Simulation summary

We ran r²SCAN on Ti5Pb (Cmmm) and found that its volumetric mass density is 6.768 g/cm³, its mean nearest-neighbour distance is 2.855 Å, its unit-cell parameter a is 4.101 Å, its b-axis length is 13.24 Å, its length of lattice vector c is 4.036 Å and its ⟨d⟩ from the Pb site to its 12 NNs is 3.010 Å. When CuAgB2Se4 (I-4, tetragonal) (+1% biaxial strain in the (001) plane) is calculated with PET-MAD-S 1.6 (machine-learned potential), the E_strain is 1.192 meV/atom and the mean biaxial stress (tension positive) is 1.039 GPa. We ran SevenNet-l3i5 (machine-learned potential) on CdZnSeTe (Pmm2, orthorhombic) and found that its volume per atom is 29.6 Å³ per atom. We ran PBEsol on FeCo2Ga4 (I4/mmm, tetragonal) (+2.4% biaxial strain in the (001) plane, other dimensions held) and found that its mean biaxial stress (tension positive) is 8.128 GPa. When YAg2Pb2 (I4/mmm) is calculated with SCAN+rVV10, the volume per atom is 24.5 Å³ per atom. We ran BEEF-vdW on Ba2RuHgO6 (Fm-3m, cubic) and found that its ΔEf is -1.60 eV/atom. Experimentally, unstrained SrBi2O6 (P-31m) has a volume of 15.77 Å³/atom (diffraction). When SrBi2O6 (P-31m, trigonal) (+1% uniaxial strain along [11-20]) is calculated with r²SCAN, the volume per atom is 16.1 Å³ per atom. When LiNbRuGe (F-43m, cubic) is calculated with PET-OMat-S+D3(BJ) (machine-learned potential), the ΔEf is -0.50 eV/atom. We ran PBEsol on Ta5Co4Mo (P4/mmm, tetragonal) and found that its volume per atom is 14.3 Å³ per atom. Measurements on UCo2Ge2 (I4/mmm) find a volume of 15.81 Å³/atom (diffraction). We ran LDA on UCo2Ge2 (P4/mmm) and found that its volume per atom is 14.7 Å³ per atom. We ran r²SCAN on LaPtPb2 (P4/nmm) and found that its density of electronic states g(E) within roughly 0.2 eV on either side of the Fermi level is 0.333 states/eV per atom. When α-GeTe (R3m) (+4.5% shear strain between [1-100] and [11-20]) is calculated with HSE12, the theoretical lowest direct bandgap is 1.073 eV.